GFN1-xTB (tight binding) run on rutile titania, +1.2% biaxial strain in the (100) plane finished: volume = 9 Å3/atom; vs experiment: unstrained TiO2 (P42/mnm): volume = 10.38 Å³/atom (diffraction)
DFT (PBE) run on Cu2HgTiS4 [I-42m] finished: volume = 21 Å3/atom